First-principles data

InGaSb₂ (P3m1, no. 156), (11-20) surface plane, 9.1 Å thick film by DFT-HSE06 -> ionisation energy 5.13 eV
tantala (Cmmm, no. 65), (010) surface plane, 12.9 Å thick film by PBE0@PBE -> electron affinity χ 3.70 eV; vs observed: Ta2O5 (phase not stated): electron affinity 3.2 eV
WMoTe₄ (Pmma, no. 51) by rev-vdW-DF2 (remark: doubtful) -> me* 0.49 m0
Mg₅ZnO₆ (C2/m, no. 12), (100) surface plane, 12.7 Å thick film by DFT-r2SCAN -> electron affinity χ 1.39 eV
r-boron nitride by DFT (LDA) -> volume 8.6 A^3/atom; vs observed: BN (F-43m): volume 5.91 Å³/atom (diffraction)
InGaAlAs₃ (P3m1, no. 156), (11-20) surface plane, 10.3 Å thick film by DFT (LDA) -> computed band gap 0.75 eV
magnesium hafnate (R3c, no. 161) by DFT-PBEsol -> ΔHf -3.21 eV/atom
Ge₂SiC (P-4m2, no. 115), neutral Ge vacancy, supercell size: 32 atoms, reference: pure elements by DFT-PBE (remark: doubtful: it includes the strain energy of another functional's geometry) -> defect formation energy 1.38 eV
InGaAl₂O₆ (Cm, no. 8) by DFT (LDA) -> hole effective mass mh* harmonically averaged over directions 2.490 m0, ΔE_mix vs. Cm GaAlO₃ and Cm InAlO₃ -19.30 meV per atom
CdHgTe₂ (Pmn2₁, no. 31), (100) surface plane, 9.2 Å thick film by DFT-PBEsol -> electron affinity χ 4.04 eV
double perovskite Ca₂ZnWO₆ by DFT (LDA) -> volume 11.2 A^3/atom
Sn₄SSe₇ (Pm, no. 6), P substitutional on Se (site 4 of 7), 1/14 substitution by PBE+D3(BJ) -> substitution energy 1.64 eV
B2NP (R3m), (11-20) surface, 8.7 Å film by revPBE -> electron affinity χ 4.45 eV
CdP2 (I4122) by PET-OMat-S+D3(BJ) (machine-learned potential) -> volume 22.0 A^3/atom; vs observed: CdP2 (Pna21): volume 23.07 Å³/atom (diffraction)
In₂Ga₂AlP₅ (Cm, no. 8), (010) surface plane, 4.0 Å thick film by DFT-PBEsol -> ionisation energy 5.59 eV
indium bismuthide, (110)-oriented film, thickness ~10 Å, As replacing the outermost Bi atoms by DFT-PBE -> electron affinity χ 4.41 eV
nitratine (NaNO3) (R-3c) by MACE-MPA-0+D3(BJ) (machine-learned potential) -> volume 12.6 A^3/atom; vs observed: volume 12.28 Å³/atom (diffraction)
GeSi₅N₈ (Pm, no. 6), neutral N vacancy (site 2 of 8), supercell size: 28 atoms, reference: pure elements by DFT-PBE (remark: doubtful) -> defect formation energy 5.07 eV
GaAlN₂ (Pmn2₁, no. 31), Pb substitutional on Ga, 1/8 substitution by DFT-PBE -> computed largest energy gap near the Fermi level 1.875 eV, computed highest occupied to lowest unoccupied eigenvalue gap 0.000 eV
Zr₂N (P4₂/mnm, no. 136), P substitutional on N, 1/8 substitution by DFT-PBEsol -> substitution energy 2.07 eV
Li₂PdP₂O₇ (Imma, no. 74), F substitutional on O (site 2 of 3), 1/14 substitution by DFT-PBE -> substitution energy 1.34 eV
thallium hexachlorostannate (Fm-3m, no. 225), (111) surface plane, 11.9 Å thick film by DFT-PBE -> computed smallest direct gap 2.619 eV
PdNiSi₂ (P2₁, no. 4), (100) surface plane, 13.4 Å thick film by DFT-PBEsol -> average nearest-neighbor distance 2.358 Å, slab thickness between the outermost nuclei 12.53 Å, shortest nearest-neighbor distance 2.304 Å
HCdOCl (P63mc), neutral Cd vacancy, 32-atom cell by DFT-PBEsol -> net magnetic moment of the simulation cell (spin only) 2 μB, maximum spin magnetic moment on a single atom 0.156 μB